formula, symmetry, case, lab value, theory, remark, result
galena (PbS), Fm-3m, -, "zone-centre TO phonon 67 cm⁻¹ (NaCl type, 77 K)", r²SCAN+D4, -, TO phonon at Γ 52.5 cm⁻¹
CsMnBr3, P63/mmc, -, -, PBE0, -, formation energy -1.6 eV per atom
Ti2AlN, P63/mmc, -, -, MS2, -, volume 13 Å³ per atom
cobalt(II) bromide, P-3m1, -, "ordered moment 2.8 μB (hexagonal, for Co, neutron diffraction)", PBE+D3, D3 may have made this false, spin moment of Co 2.45 μB
CsCl-type HfRh, -, -, a = 3.227 Å (diffraction), vdW-DF-cx, -, lattice constant a 3.232 Å
lithium barium tantalum oxide (LiBa4Ta3O12), P63mc, -, volume 13.91 Å³/atom (diffraction), RPBE, -, volume 15 Å³ per atom
cadmoindite (cadmium indium sulfide), -, -, refractive index 2.55, HSE06, "of the electrons alone, at long wavelengths", refractive index 2.47; birefringence 0.000
ordered Ba0.9Sr0.1TiO3, P4, -, -, r²SCAN, -, cohesive energy 6.45 eV per atom
Mg2Pb, Fm-3m, -, "shear modulus 28.3 GPa, Young's modulus 68.2 GPa, Poisson's ratio 0.21, C11 71.7 GPa, C12 22.1 GPa", LAK, -, isotropic shear modulus 27.2 GPa; isotropic Young's modulus 64.9 GPa; isotropic Poisson's ratio 0.192; elastic constant C11 64.9 GPa; elastic constant C12 20.2 GPa; elastic constant C13 20.2 GPa
RhSb3, Im-3, -, volume 24.59 Å³/atom (diffraction), HSEsol, -, volume 24 Å³ per atom
cubic GaV4S8, -, -, "band gap 0.2 eV (single crystal, 300 K, extrapolation of the optical conductivity edge)", r²SCANh, -, theoretical band gap 0.9 eV
MnGa4 intermetallic, Im-3m, -, "ordered moment 0.8 μB (for Mn, at 1.5 K, by neutron powder diffraction, on a polycrystal)", PBE, -, spin moment of Mn 1.19 μB
ordoñezite (zinc antimonate), -, geometry: r2SCAN, "band gap 3.31 eV (single crystal, 295 K, UV-vis absorption edge)", PBE0, -, theoretical band gap 3.5 eV
NaCl-type strontium selenide, -, -, formation enthalpy -385.8 kJ/mol (298 K), PBE, -, formation energy -2.1 eV per atom
stibnite antimony trisulfide, -, -, "volume 24.38 Å³/atom (293 K, diffraction)", revPBE, it relaxed far from the starting structure, volume 34 Å³ per atom
CdI2-type hafnium ditelluride, -, -, -, revPBE, it relaxed far from the starting structure, formation energy -0.9 eV per atom
lithium trihydrogen selenite, Pc, -, "optical gap 4.9 eV (single crystal, 293 K, optical absorption edge)", revPBE+D3, -, theoretical least direct gap 4.42 eV
brownmillerite dicalcium ferrite, -, -, formation enthalpy -2133.8 kJ/mol (298 K), PBE0, -, formation energy -2.4 eV per atom
bismuth zinc oxyborate, Pba2, -, -, LDA, -, isotropic shear modulus 50.9 GPa; isotropic Young's modulus 133 GPa; isotropic Poisson's ratio 0.307; elastic constant C11 188 GPa; elastic constant C12 78.0 GPa; elastic constant C13 78.4 GPa
portlandite calcium hydroxide, -, -, "shear modulus 21.2 GPa (single crystal, Brillouin scattering), Young's modulus 38 GPa, Poisson's ratio 0.23 (single crystal, Brillouin scattering), C11 102.8 GPa (single crystal, Brillouin scattering), C12 36.18 GPa (portlandite), C13 8.4 GPa (portlandite, single crystal, Brillouin spectroscopy)", r²SCANh, -, isotropic shear modulus 22.8 GPa; isotropic Young's modulus 56.8 GPa; isotropic Poisson's ratio 0.246; elastic constant C11 110 GPa; elastic constant C12 35.0 GPa; elastic constant C13 11.4 GPa
tetragonal rubidium dihydrogen phosphate, -, -, -, r²SCAN, -, cohesive energy 4.46 eV per atom
cubic strontium fluoride, Fm-3m, -, "longitudinal speed of sound 5.435 km/s (fluorite), transverse speed of sound 2.844 km/s (fluorite, 300 K, Hill average of single-crystal constants, ultrasonic pulse), Debye temperature 380 K (from elastic constants, ultrasonic elastic constants at low temperature)", r²SCAN+D4, -, longitudinal speed of sound 5.34 km/s; transverse speed of sound 2.88 km/s; Debye temperature 379 K
GdCOB, Cm, -, -, rVV10, -, magnetic moment 0.4 μB per atom
cubic boron arsenide, F-43m, -, bulk modulus 148 GPa (cubic), MS2, -, bulk modulus 150 GPa
paraelectric SbSI, Pnma, -, volume 29.49 Å³/atom (diffraction), HSEsol, -, volume 29 Å³ per atom
vanadyl molybdate, P4/n, -, "ordered moment 0.41 μB (for V, 2 K, neutron powder diffraction)", r²SCAN, -, spin moment of V 0.62 μB
Li2EuGeS4, I-42m, -, -, LAK, -, formation energy -1.4 eV per atom
LuPd3 intermetallic, Pm-3m, -, volume 16.43 Å³/atom (diffraction), RPBE, -, volume 18 Å³ per atom
cubic BaZrO3, Pm-3m, -, -, r²SCANh, the highest of several, LO phonon at Γ 700 cm⁻¹
L12 FeNi3, Pm-3m, -, -, PBE0, -, formation energy -0.3 eV per atom
defect chalcopyrite cadmium indium telluride, I-4, -, -, vdW-DF3-opt2, -, formation energy -0.3 eV per atom
GdAlO3 perovskite, Pnma, -, "formation enthalpy -1785 kJ/mol, or -3.7001 eV/atom (perovskite, 298 K)", r²SCAN, -, formation energy -3.6 eV per atom